Computed values

| Crystal | Space group | System | Method | Theoretical Eg [eV] | expt. |
|---|---|---|---|---|---|
| chalcopyrite CuBSe2 | - | (100) plane strained biaxially by +0.5% | HSE | 2.45 | - |
| C4H9NO4Se | Pc | at 3 gigapascals | HISS | 5.60 | - |
| SrPt2P2 | I4/mmm | - | HSE | 0.00 | - |
| yttrium gallium garnet | Ia-3d | - | HSE | 5.36 | band gap 6.6 eV (garnet, 298 K) |
| ZrMoWO8 | Cm | at 12 GPa | HSE | 4.42 | - |
| TaIr3Al2 | P4/mmm | at 5 GPa | HSE | 0.00 | - |
| ZrSeS | P-3m1 | - | r2SCAN+rVV10 | 0.54 | ZrSeS (alloy, P-3m1): band gap 1.32 eV (optical absorption) |
| La2NiO4 | I4/mmm | - | HSE | 2.63 | band gap 4.0 eV (K2NiF4 type) |
| Cu3VSe2Te2 | R3m | - | PBEsol0 | 2.08 | - |
| Cu4Al3 | R3 | - | r²SCAN | 0.00 | Cu4Al3 (monoclinic): band gap 0 eV (metallic, no gap) |
| Ti2GeN | P6_3/mmc | - | LAK | 0.00 | - |
| RbMg4Sb3 | P4/mmm | +0.5% uniaxial strain along [001] | r2SCAN+D4 | 1.16 | - |
| Mg2GeS4 | Fd-3m | - | TASK | 1.19 | - |
| V2MoO8 | Cmm2 | [100] axis strained by +1.5%, remaining dimensions unchanged | PBEsol+U | 1.17 | - |
| Ca2Au3P | R-3m | - | MS0 | 0.00 | - |
| Mg3Zn5S8 | R3m | - | GGA-PBEsol | 2.26 | - |
| titanium diselenide | Pnma | - | r2SCAN+rVV10 | 0.00 | TiSe2 (1T, normal (undistorted) phase, P-3m1): band gap 0.08 eV (single crystal, ARPES) |
| TiNiSi2 | Cmcm | - | HSE | 0.00 | - |
| Rb3KNa2Li2Te4 | Fmm2 | - | HSE | 2.93 | - |
| Zr4NbC3N2 | R-3m | - | vdW-DF-C09 | 0.00 | - |
| Ga2AlN3 | Cm | Cm configuration, 39% heteroatomic pairs | LDA | 2.58 | Ga2AlN3 (alloy, P63mc): band gap 4.09 eV (film, photoluminescence peak) |
| PbSnS2 | Amm2 | - | HSE | 1.04 | PbSnS2 (Pnma): optical gap 1.05 eV |
| LaInS2 | R-3m | at 1.5 gigapascals | HSE | 1.96 | - |
| VCu3 | Pmmn | - | GGA-PBEsol | 0.00 | - |
| AgAu7CuSn2 | Cm | - | HSE | 0.00 | - |
| BaCa3Pd6Cu2 | R3m | - | r2SCAN+rVV10 | 0.00 | - |
| W3Pt | Pm-3n | (001) plane strained biaxially by +2% | LDA | 0.00 | - |
| RbKH2S2O6 | P1 | under uniaxial strain of +1.5% in the [001] direction | HSE | 6.43 | - |
| Cu2CdIn2Se5 | Cm | +1.6% (001) biaxial strain, out-of-plane dimension fixed | HSE | 0.57 | - |
| ScF3 | P63/mmc | on the lattice of YF3 | HSE | 6.31 | - |
| Ag4Cd2SiGeS8 | Pm | (001) plane strained biaxially by +2% | r²SCAN | 1.23 | - |
| MgCdTe2 | Pmc21 | - | HSE | 2.36 | - |